Task: estimate the DFT-HSE06 result for a sheet of HfSn3Se2S6.
Answer: valence band maximum below the vacuum level 7.12 eV

Q: What does DFT-PBE give for a neutral Al monovacancy (VAl) in Hf4AlN3 (P63/mmc) (supercell size: 48 atoms)?
A: The average outward displacement of the defect's nearest neighbors is -0.012 Å and the displacement d_max of the most displaced host atom is 0.056 Å.

Q: What does DFT (LDA) give for TiGe2O6(0 0 1) (C2) (5.8-Å-thick slab) (remark: doubtful: it includes the strain energy of another functional's geometry)?
A: The surface energy per unit area is 1.51 J/m².

Task: estimate the GW (G₀W₀@PBE) result for rock-salt PbTe.
Answer: computed bandgap energy 1.08 eV
In the lab, it shows a band gap of 0.29 eV (NaCl type, at L).

Q: What does DFT-PBEsol give for Sn2SiGeO8 (Immm)?
A: The cell length a is 6.010 Å, the lattice constant b is 6.375 Å and the cell length c is 6.491 Å.

Task: estimate the DFT-PBE result for NbN (I41md).
Answer: Voigt–Reuss–Hill shear modulus 231.9 GPa, E_Hill 558.0 GPa, elastic tensor component C11 686.3 GPa, elastic tensor component C12 142.8 GPa, elastic tensor component C13 139.5 GPa and elastic tensor component C33 608.1 GPa
In the lab, NbN (hexagonal epsilon, P63/mmc) shows a Young's modulus of 510 GPa (ceramic, 300 K, ultrasonic measurements). In the lab, NbN (hexagonal epsilon-NbN, P63/mmc) shows a shear modulus of 200.5 GPa (ceramic, 300 K, ultrasonic interferometry).

Q: What does DFT-PBE give for TiVO4(1 0 0) (Cmmm) (9.7-Å-thick slab)?
A: The DOS within ~0.2 eV of EF is 0.324 states/eV per atom, the spin polarization near EF is 97.90 % and the max. atomic spin moment ms is 0.987 μB.

Q: What does DFT-PBEsol give for P-site Te (TeP) in Ga2NP (P3m1) (substitution level 1/9) (remark: doubtful)?
A: The DOS within ~0.4 eV of EF is 0.084 states/eV per atom.

Task: estimate the DFT-PBEsol result for Se substituting for P (4-fold site) in FeTi2P2Cl2 (P1) (1 in 8).
Answer: cell length a 3.373 Å, lattice constant b 5.969 Å, cell length c 6.521 Å and ⟨d⟩ from the doped site to its 4 NNs 2.484 Å

Q: What does SCAN give for an Au substitutional (AuAg) in Ag (substitution level 1/27) (remark: doubtful: it includes the strain energy of another functional's geometry)?
A: The substitution energy E_sub is -0.28 eV.

Task: estimate the DFT-PBE result for Te-site Sb (SbTe) in a sheet of WSTe (with 25% antimony).
Answer: computed largest gap near EF 0.896 eV and computed energy gap between occupied and unoccupied states 0.000 eV

Q: What does DFT-PBE give for ordered PdGe0.5Si0.5(1 0 0) (Pmn21) (5.2-Å-thick slab)?
A: The work function Φ is 4.53 eV.

Q: What does DFT-r2SCAN give for a (010)-oriented slab of ordered BaGe0.5Si0.5 (approximately 8 Å thick, indexed in the unit cell of the ordered structure)?
A: The DOS within ~0.2 eV of EF is 0.756 states/eV per atom.

Task: estimate the DFT-PBE result for YNi2P2 (I4/mmm) (remark: doubtful: it includes the strain energy of another functional's geometry).
Answer: heat of formation -1.02 eV per atom

Task: estimate the EAM (force field) result for FeNi6 (C2/m).
Answer: Voigt–Reuss–Hill shear modulus 76.84 GPa, E_Hill 200.2 GPa, VRH Poisson's ratio 0.302, polycrystalline P-wave velocity 5.549 km/s, vt (polycrystal) 2.953 km/s and ΘD (elastic) 441.9 K

Task: estimate the DFT-PBE result for Al2CS(11-20) (R3m) (10.4-Å-thick slab).
Answer: conduction band minimum below the vacuum level 3.81 eV